Calculated properties

* orthorhombic Ag2HgSI2 in No. 36: r²SCAN+D4 average volume per atom 31.1 Å^3/atom; vs expt.: volume 30.60 Å³/atom (diffraction)
* cubic Li2CoGe in No. 216, no spin: r2SCAN meta-GGA average volume per atom 11.8 Å^3/atom
* NaSrBrCl2 in P63mc: r2SCAN meta-GGA average volume per atom 30.7 Å^3/atom
* tetragonal strontium perrhenate in No. 126: r2SCAN meta-GGA average volume per atom 20.0 Å^3/atom